{"formula": "AgIn", "sg": "C2/m", "xc": "SCAN", "density of states within about 0.4 eV of the Fermi energy [states/eV per atom]": 0.312}
{"formula": "MgSn3O4", "sg": "P4mm, #99", "xc": "rVV10", "crystal density [g/cm^3]": 5.034, "average nearest-neighbor distance [Å]": 2.166, "a [Å]": 3.907, "c [Å]": 9.603, "mean distance between the magnesium site and the 4 closest atoms [Å]": 2.004}
{"formula": "Bi3SbTe6", "case": "free-standing 2D crystal, +3.2% biaxial strain in its plane", "xc": "DFT-PBEsol", "E_vac − E_CBM [eV]": 4.9}
{"formula": "GaAlNP", "sg": "P3m1", "case": "+1% biaxial strain in the (0001) plane", "xc": "DFT-PBE", "energy difference ΔE with respect to the unstrained lattice [meV atom⁻¹]": 2.088, "⟨σ∥⟩ (tension positive) [GPa]": 2.151}
{"formula": "MgZnO2", "sg": "P3m1", "case": "+0.5% biaxial strain in the (0001) plane", "xc": "DFT (LDA)", "calculated Eg^dir [eV]": 1.817, "experiment": "MgZnO2 (alloy, P63mc): band gap = 4.5 eV (film)"}
{"formula": "ordered Cd0.5Zn0.5SnO3", "sg": "R3, #146", "case": "+3.38% shear strain between [1-100] and [0001]", "xc": "DFT-PBEsol", "average nearest-neighbor distance [Å]": 2.056, "shortest Zn nearest-neighbour distance [Å]": 2.036, "longest Zn–neighbour distance in the first coordination sphere [Å]": 2.381}
{"formula": "ordered Ta0.4Nb0.6C", "sg": "R-3m, #166", "case": "on the lattice of Ta2Nb3N5", "xc": "r²SCAN+D3(BJ)-ATM", "density of states within about 0.2 eV of the Fermi energy [states/eV per atom]": 0.323}
{"formula": "sphalerite zinc(II) selenide", "case": "-1% biaxial strain in the (001) plane", "xc": "DFT-PBEsol", "remark": "doubtful", "static dielectric constant ε0": 10, "experiment": "unstrained ZnSe (F-43m): static permittivity = 9.1 (clamped)"}
{"formula": "AlB7N8", "sg": "Amm2, #38", "xc": "PBE+D3(BJ)", "a [Å]": 2.565, "lattice parameter b [Å]": 13.21, "c [Å]": 9.044, "crystal density [g/cm^3]": 2.327, "average nearest-neighbor distance [Å]": 1.464}
{"formula": "cubic germanium monotelluride", "sg": "Fm-3m, #225", "xc": "DFT-PBE", "Hill shear modulus [GPa]": 42.15, "Young's modulus (Voigt–Reuss–Hill average) [GPa]": 98.62, "c11 [GPa]": 151.5, "c12 [GPa]": -1.09, "c44 [GPa]": 27.70, "experiment": "GeTe (R3m): shear modulus = 23.4 GPa (ultrasonic pulse-echo time of flight), Young's modulus = 50.9 GPa (resonant ultrasound spectroscopy at room temperature)"}
{"formula": "WTaS3Se", "case": "free-standing 2D crystal, -2% uniaxial strain in its plane, at right angles to a shortest lattice vector", "xc": "DFT-PBEsol", "a [Å]": 3.280, "lattice parameter b [Å]": 5.545, "average nearest-neighbor distance [Å]": 2.430, "out-of-plane distance between the outermost atoms [Å]": 3.287, "shortest W nearest-neighbour distance [Å]": 2.391, "longest W–neighbour distance in the first coordination sphere [Å]": 2.530}
{"formula": "NbO2 (niobium(IV) oxide)", "sg": "I41/amd, #141", "case": "-1.5% biaxial strain in the (001) plane", "xc": "PBE+D3(BJ)-ATM", "density of states within about 0.2 eV of the Fermi energy [states/eV per atom]": 0.225, "energy difference ΔE with respect to the unstrained lattice [meV atom⁻¹]": 12.17, "⟨σ∥⟩ (tension positive) [GPa]": -11.60}
{"formula": "rock-salt CoO", "sg": "Fm-3m", "xc": "LAK", "remark": "not the ground state", "net magnetization [μ_B/atom]": 1.5}
{"formula": "PbPd4Si", "sg": "Pmmn, #59", "xc": "DFT-r2SCAN", "density of states within about 0.4 eV of the Fermi energy [states/eV per atom]": 0.464}
{"formula": "Ni4GeSi3", "sg": "R3", "xc": "DFT (LDA)", "remark": "doubtful: it includes the strain energy of another functional's geometry", "formation energy per atom [eV atom⁻¹]": -0.4}
{"formula": "NiSb2 (nickel diantimonide)", "sg": "Pnnm, #58", "xc": "DFT-r2SCAN", "density of states within about 0.2 eV of the Fermi energy [states/eV per atom]": 0.384}
{"formula": "hexagonal Li3P", "sg": "P63/mmc", "xc": "WC", "Hill shear modulus [GPa]": 35.04, "Young's modulus (Voigt–Reuss–Hill average) [GPa]": 81.56, "c11 [GPa]": 102.4, "c12 [GPa]": 23.00, "c13 [GPa]": 3.26}
{"formula": "ordered Ga0.875Al0.125As", "sg": "P-4m2, #115", "xc": "rSCAN", "calculated energy gap [eV]": 1.1}
{"formula": "PbMnS3", "sg": "P63mc", "xc": "DFT-PBEsol", "remark": "doubtful: it includes the strain energy of another functional's geometry", "formation energy per atom [eV atom⁻¹]": -0.4}
{"formula": "ordered Hf0.5Zr0.5SiO4", "sg": "I-4, #82", "case": "-1% uniaxial strain along [001]", "xc": "DFT-PBEsol", "mean atomic volume [Å³/atom]": 10}
{"formula": "SnCdLi2S4", "sg": "Pmn21, #31", "case": "+3% biaxial strain in the (010) plane, other dimensions held", "xc": "DFT-PBE", "electron band mass [mₑ]": 0.27}
{"formula": "ZnBa2TeO6", "sg": "Fm-3m, #225", "xc": "DFT-PBEsol", "remark": "doubtful", "calculated Eg^dir [eV]": 0.675}
{"formula": "ordered Sc0.25Al0.75N", "sg": "P-43m, #215", "xc": "PW91", "calculated energy gap [eV]": 3.3}
{"formula": "Al3Ga2InN6", "sg": "P3m1, #156", "xc": "DFT-PBEsol", "reciprocal of the direction-averaged inverse hole effective mass [mₑ]": 0.734}